{"compound": "KICl2(11-20) surface", "space_group": "P63/mmc", "system": "12.5 Å thick", "method": "SCAN+rVV10", "remark": "doubtful: it includes the strain energy of another functional's geometry", "E_surf [J/m2]": 0.1}
{"compound": "TaWCr2", "space_group": "P4/mmm", "system": "neutral nitrogen in an interstitial position (N_i), 32 atoms per supercell", "method": "DFT (PBEsol)", "DOS within ~0.4 eV of EF [states/eV per atom]": 0.645}
{"compound": "SnSi5CGe5", "space_group": "Pmm2", "system": "neutral vacant silicon site (VSi) (site 2 of 5), 48 atoms per supercell", "method": "DFT (r2SCAN)", "mean radial displacement of the defect's first coordination shell (positive outward) [angstrom]": -0.230, "maximum host-atom displacement [angstrom]": 0.381}
{"compound": "kyanite (Al2SiO5)", "method": "vdW-DF-cx", "remark": "doubtful: it includes the strain energy of another functional's geometry", "ΔEf [eV/atom]": -3.1, "experiment": "formation enthalpy = -2596 kJ/mol (kyanite, 298 K, calorimetry)"}
{"compound": "ordered Cd0.75Hg0.25S(110) surface", "space_group": "Pmn21", "system": "10.8 Å thick", "method": "HSEsol", "computed energy gap [eV]": 2.2}
{"compound": "Ti3Nb2C2N3", "space_group": "I4/mmm", "method": "rev-vdW-DF2", "DOS within ~0.2 eV of EF [states/eV per atom]": 0.398}
{"compound": "Ti5Ru8Al3", "space_group": "P2/m", "system": "aluminum-site zinc (ZnAl) (site 2 of 2), 1 out of 6", "method": "hybrid DFT (HSE06)", "DOS within ~0.4 eV of EF [states/eV per atom]": 0.288}
{"compound": "KCNS", "space_group": "Pbcm", "system": "neutral vacant potassium site (VK), 32-atom supercell, referenced to the pure elements", "method": "DFT (r2SCAN)", "energy of formation [eV]": 4.4}
{"compound": "wolframite InNbO4", "system": "niobium-site lanthanum (LaNb), 1 out of 4", "method": "DFT (PBEsol)", "energy of substitution [eV]": 4.1}
{"compound": "RuIrCuAl", "space_group": "P4mm", "method": "DFT (PBEsol)", "DOS within ~0.4 eV of EF [states/eV per atom]": 0.764}
{"compound": "BaAg2GeS4(010) surface", "space_group": "I222", "system": "10.3 Å thick", "method": "DFT (r2SCAN)", "E_surf [J/m2]": 0.3}
{"compound": "ScCo2BSi", "space_group": "I4mm", "method": "PET-OMat-S (machine-learned potential)", "mean atomic volume [Å³ per atom]": 12}
{"compound": "YIr2P2", "system": "(100) film, thickness: approx. 8 Å, indexing: ordered cell, substitution: Co for outermost Ir", "method": "HISS", "DOS within ~0.2 eV of EF [states/eV per atom]": 0.291}
{"compound": "Bi2Te3-type In2Te3", "space_group": "R-3m", "method": "r²SCAN+SOC", "DOS within ~0.4 eV of EF [states/eV per atom]": 0.285}
{"compound": "KScTe4", "space_group": "P4/nbm", "method": "DFT (PBEsol)", "incompressibility [GPa]": 32}
{"compound": "RuCoAl2", "space_group": "P4/mmm", "method": "DFT (PBEsol)", "mean atomic volume [Å³ per atom]": 12}
{"compound": "Cu2Sn", "space_group": "P4/nmm", "method": "DFT (r2SCAN)", "a [angstrom]": 3.904, "c-axis lattice parameter [angstrom]": 6.177}
{"compound": "Sc2TeSe", "space_group": "P63/mmc", "system": "S substituting for Te, 1 in 8", "method": "OFR2", "DOS within ~0.4 eV of EF [states/eV per atom]": 0.504}
{"compound": "Cd5ZnSe6", "space_group": "P1", "system": "neutral vacant selenium site (VSe) (site 4 of 6), 24 atoms per supercell", "method": "DFT (LDA)", "computed maximum gap around the Fermi energy [eV]": 1.064, "computed highest occupied to lowest unoccupied eigenvalue gap [eV]": 1.064}
{"compound": "ordered In0.625Ga0.375As", "space_group": "R3", "method": "DFT (PBEsol)", "computed highest occupied to lowest unoccupied eigenvalue gap [eV]": 0.040}
{"compound": "alpha-As2Te3", "system": "tellurium-site iron (FeTe) (site 3 of 3), 1 out of 18", "method": "rVV10", "remark": "doubtful: the moment doesn't fit the electron count, so bands are partly filled on this k-mesh", "net spin magnetization integrated over the cell [μ_B]": 1.25, "maximum spin magnetic moment on a single atom [μ_B]": 1.522}
{"compound": "CuSn2Sb3", "space_group": "Cc", "system": "tin-site bismuth (BiSn) (site 2 of 2), 1 out of 12", "method": "DFT (r2SCAN)", "DOS within ~0.4 eV of EF [states/eV per atom]": 0.176}
{"compound": "AgBC4N4", "space_group": "P-43m", "method": "hybrid DFT (HSE06)", "computed maximum gap around the Fermi energy [eV]": 5.821, "computed highest occupied to lowest unoccupied eigenvalue gap [eV]": 5.821}
{"compound": "RbAuTe", "space_group": "P63/mmc", "method": "MGGAC", "computed energy gap [eV]": 0.2}
{"compound": "Y2CuSe(100) surface", "space_group": "Cmcm", "system": "11.6 Å thick", "method": "DFT (PBEsol)", "work function [eV]": 2.9}
{"compound": "UPt3", "space_group": "P63/mmc", "method": "DFT (LDA)", "mean atomic volume [Å³ per atom]": 17, "experiment": "volume = 17.62 Å³/atom (diffraction)"}
{"compound": "CoPdNi2(11-20) surface", "space_group": "P3m1", "system": "3.9 Å thick", "method": "hybrid DFT (HSE06)", "remark": "doubtful: it includes the strain energy of another functional's geometry", "E_surf [J/m2]": 1.5}
{"compound": "NiPt5Al2", "space_group": "I4/mmm", "method": "EAM (force field)", "incompressibility [GPa]": 233}
{"compound": "Mn3Sn", "system": "(10-10) film, about 9 Å thick", "method": "DFT (r2SCAN)", "DOS within ~0.2 eV of EF [states/eV per atom]": 0.954, "spin polarization near the Fermi level [%]": -16.67, "maximum spin magnetic moment on a single atom [μ_B]": 3.322}
{"compound": "BeSiSb2", "space_group": "I-42d", "system": "(110) surface, 6.1 Å film", "method": "DFT (LDA)", "work function [eV]": 5.1}
{"compound": "ordered Si0.5Ge0.5(001) surface", "space_group": "Fmmm", "system": "14.6 Å thick hydrogen-passivated film", "method": "HSEsol", "conduction band minimum below the vacuum level [eV]": 3.6}
{"compound": "Sc4SbS4", "space_group": "C2/m", "method": "DFT (LDA)", "DOS within ~0.4 eV of EF [states/eV per atom]": 0.338}